DFT results

CaCdMo2O8 (I-4), (100) plane strained biaxially by -0.5%; SevenNet-l3i5 (machine-learned potential); atomic volume: 13.3 A^3/atom
NbPtSe2Te2 (P2/m); PBE+D3(BJ); atomic volume: 23.9 A^3/atom
Hf2TiVO8 (Cm), +1% biaxial strain in the (100) plane; PBEsol; atomic volume: 13.1 A^3/atom
stishovite (SiO2); LDA+U; atomic volume: 7.7 A^3/atom [experimental value: volume 7.79 Å³/atom (diffraction)]
Ni2MnIn (Fm-3m); PET-OMat-S (machine-learned potential); atomic volume: 13.8 A^3/atom [experimental value: volume 14.01 Å³/atom (diffraction)]
1T-TiTe2; PBEsol; atomic volume: 25.4 A^3/atom [experimental value: volume 26.76 Å³/atom (diffraction)]
rutile VO2 (P42/mnm), at 5 GPa; LDA; atomic volume: 9.2 A^3/atom [experimental value: VO2 (P42/mnm) at ambient pressure: volume 9.77 Å³/atom (diffraction)]
coloradoite (HgTe), pressure: 4 GPa; r2SCAN; atomic volume: 32.8 A^3/atom [experimental value: HgTe (F-43m) at ambient pressure: volume 33.70 Å³/atom (diffraction)]
In2AsAlN4 (Pm); PET-OMat-S (machine-learned potential); atomic volume: 14.6 A^3/atom
ordered In0.5Al0.5P0.5Sb0.5 (P3m1); r2SCAN; atomic volume: 27.3 A^3/atom
TiNi (P4/nmm), (001) plane strained biaxially by +3%; PET-OMAD-S (machine-learned potential); atomic volume: 13.5 A^3/atom [experimental value: unstrained TiNi (P21/m): volume 13.70 Å³/atom (diffraction)]
rock-salt LaAs (Fm-3m); LDA; atomic volume: 28.0 A^3/atom [experimental value: volume 29.09 Å³/atom (diffraction)]
B19 TiPt; EAM (force field); atomic volume: 16.2 A^3/atom [experimental value: TiPt (Pm-3m): volume 16.26 Å³/atom (diffraction)]
AlP (Pa-3); MACE-MPA-0 (machine-learned potential); atomic volume: 19.3 A^3/atom
Cr3Fe3GaBi (Pm), -4.5% [100] uniaxial strain; PBEsol (remark: doubtful); atomic volume: 13.0 A^3/atom
CuTaO3 (Cmcm); PBE; atomic volume: 16.7 A^3/atom